- orthorhombic perovskite FeTmO₃: r²SCAN+U volume 11.0 Å^3/atom; vs experimental value: volume 11.10 Å³/atom (diffraction)
- Al₆TaHf [P4/mmm]: DFT-r2SCAN volume 16.3 Å^3/atom
- Ga₂Pd₄Y₃ [C2/m]: DFT-r2SCAN volume 19.9 Å^3/atom
- NiCr₃B₂ [Fmm2]: DFT-r2SCAN volume 9.2 Å^3/atom
- Al₈Mn₄Hf [I4/mmm]: DFT-r2SCAN volume 14.8 Å^3/atom
- Au₂Pd₆Si [Amm2]: DFT-r2SCAN volume 15.4 Å^3/atom
- Zn₂WTi₃ [P4/mmm]: DFT-r2SCAN volume 15.7 Å^3/atom
- Ca₄Sr₉Ba [P6₃/mmc]: DFT-r2SCAN volume 54.1 Å^3/atom
- CuBa₂O₂F₂ [I4/mmm]: DFT-r2SCAN volume 16.0 Å^3/atom
- YTiTaO6 [P-31c]: DFT-r2SCAN volume 12.4 Å^3/atom
- Pt₃Tm [Pm-3m]: DFT-r2SCAN volume 16.7 Å^3/atom; vs experimental value: volume 16.48 Å³/atom (diffraction)
- C₆H₆ [Pbca]: r²SCAN+rVV10 volume 9.2 Å^3/atom; vs experimental value: volume 10.30 Å³/atom (150 K, diffraction)
- Pb₃BrCl₅ [C2/m]: r²SCAN+rVV10 volume 33.5 Å^3/atom
- TiAu₃Te₄ [P-43m]: r²SCAN+rVV10 volume 28.9 Å^3/atom
- NiBa₄ [Fdd2]: DFT-r2SCAN volume 52.4 Å^3/atom
- ZnCaGe₂O₆ [C2/c]: DFT-r2SCAN volume 13.3 Å^3/atom; vs experimental value: volume 12.01 Å³/atom (298 K, diffraction)
- TlRbSe₂ [I4/mcm]: r²SCAN+rVV10 volume 30.5 Å^3/atom
- Ru₂CoZrC [P4/mmm]: DFT-r2SCAN volume 12.8 Å^3/atom
- CoSb₃ [Im-3]: DFT-r2SCAN volume 23.2 Å^3/atom; vs experimental value: volume 23.69 Å³/atom (diffraction)
- TlCuVCl5 [C2/c]: r²SCAN+U+rVV10 volume 23.8 Å^3/atom
- Mg8Ag6Al [R-3]: DFT-r2SCAN volume 20.3 Å^3/atom
- Cr2C [Pbcn]: DFT-r2SCAN volume 10.6 Å^3/atom
- PdCrIrO6 [P-31c]: DFT-r2SCAN volume 10.2 Å^3/atom
- VCeCl₆ [C2/m]: r²SCAN+U+rVV10 volume 26.2 Å^3/atom
- Ta₃CrSe₈ [P-6m2]: r²SCAN+rVV10 volume 21.7 Å^3/atom
- CsEuI3 [P4/mbm]: r²SCAN+rVV10 volume 48.1 Å^3/atom
- PaNa₂Sb₂Se₆ [C2/m]: r²SCAN+rVV10 volume 27.9 Å^3/atom
- SnAuU [P6₃/mmc]: DFT-r2SCAN volume 24.6 Å^3/atom
- AgTeSe₃ [C2/m]: r²SCAN+rVV10 volume 25.4 Å^3/atom
- MgBr₂·4H₂O [P2₁/c]: r²SCAN+rVV10 volume 11.5 Å^3/atom
- SnCuLaS₃ [P2₁/m]: DFT-r2SCAN volume 23.9 Å^3/atom
- Co₇Ti₅ [P-3m1]: DFT-r2SCAN volume 12.8 Å^3/atom